DFT results

Calculations on SrB2HfO6 (R-3c) with DFT-PBEsol yield an electron effective mass of 0.84 m₀.
Calculations on HP1-SiS2 (P21/c) (+2.4% uniaxial strain along [010]) with PET-OMat-S+D3(BJ) (machine-learned potential) (remark: without LO-TO splitting) yield an ω_max(Γ) of 592 cm^-1. Experiment gives unstrained SiS2 (bulk chain structure of edge-sharing tetrahedra, Ibam) a highest zone-centre phonon of 630 cm⁻¹ (Raman).
Calculations on Br3 Cs2 F3 K1 Mo1 (Fmm2, No. 42) with BEEF-vdW yield an enthalpy of formation of -2.12 eV/atom.
Calculations on Ti4W (I4/m) with LDA (VWN) yield an electronic density of states near the Fermi level (within about 0.2 eV) of 1.613 states/eV per atom.
Calculations on In3GaN2As2 (Cm) (+0.5% biaxial strain in the (010) plane) with GAM yield a lowest zone-centre optic mode frequency (negative when imaginary) of 54.09 cm^-1.
With DFT-HSE06, we obtain for Ag2CuIn (I4/mmm) an electronic density of states near the Fermi level (within about 0.2 eV) of 0.268 states/eV per atom.
Calculations on Mg3 Sc1 Y2 (P4/mmm, No. 123) with WC yield an electronic density of states near the Fermi level (within about 0.2 eV) of 1.306 states/eV per atom.
With DFT-r2SCAN, we obtain for YScAl6 (P-6m2) a volume per atom of 18.5 Å3/atom.
With MACE-MPA-0 (machine-learned potential), we obtain for Ca1 Pt1 Ru1 Si2 (I-4m2, No. 119) a bulk modulus of 123 GPa.
With DFT-PBEsol, we obtain for K1 P2 Rb1 Zn2 (P-3m1, No. 164) a calculated VBM–CBM gap of 0.84 eV.
With HISS+SOC, we obtain for N1 Sc1 Ti1 (P-6m2, No. 187) an electronic density of states near the Fermi level (within about 0.2 eV) of 0.272 states/eV per atom.
Calculations on Al1 Ga1 Mg1 S1 Se1 Te2 (P1, No. 1) (+1% biaxial strain in the (010) plane) with MACE-MPA-0 (machine-learned potential) yield a volume per atom of 29.3 Å3/atom.
With MACE-MPA-0 (machine-learned potential), we obtain for Cr1 Mo1 V1 W1 (P4mm, No. 99) a highest Γ-point phonon frequency of the simulation cell of 319.1 cm^-1 and a WMo2Cr–WV2Cr mixing energy (P4mm endmembers as reference) of -45.51 meV/atom.
With DFT-r2SCAN, we obtain for Ba2 Br6 Cs1 Tl1 (R3, No. 146) an electron effective mass of 1.09 m₀.
Calculations on Al1 Zn4 (Cmmm, No. 65) with DFT-HSE06 yield an electronic density of states near the Fermi level (within about 0.2 eV) of 0.240 states/eV per atom.
Calculations on Mn3Si (Fm-3m) (-3.6% uniaxial strain along [001]) with DFT-PBEsol (remark: doubtful; without LO-TO splitting) yield an ω_max(Γ) of 376 cm^-1.
With vdW-DF3-opt1, we obtain for Al1 Ca1 F6 (Fm-3m, No. 225) (+0.75% uniaxial strain along [111]) a volume per atom of 16.4 Å3/atom.
With rVV10, we obtain for Ga3AlAsP3 (Pm) a calculated VBM–CBM gap of 1.26 eV.
Calculations on MgSbO2F (P21/m) (+2% uniaxial strain along [001], other dimensions held) with LDA (VWN) yield a calculated VBM–CBM gap of 3.37 eV.
Calculations on Ga1 Ni1 Pd1 (P4/nmm, No. 129) with DFT-PBEsol yield a ρ(300 K) of 10.4 μΩ cm.
With vdW-DF3-opt2, we obtain for hcp Ru (P63/mmc) (remark: without LO-TO splitting) an ω_max(Γ) of 261 cm^-1.
With DFT-r2SCAN, we obtain for Cd2ZnS2Te (I-4m2) an electron effective mass of 0.13 m₀.
Calculations on β-strontium cyanamide (+1.8% shear strain between [11-20] and [0001]) with DFT-HSE06 yield a calculated lowest direct bandgap of 5.367 eV, an E_strain of -0.010 meV/atom and a stress in shear of 0.143 GPa.
With GW (G0W0@r²SCAN), we obtain for Al1 In1 P1 Sb1 (Pmm2, No. 25) (on the lattice of InGaPSb) a calculated VBM–CBM gap of 1.02 eV.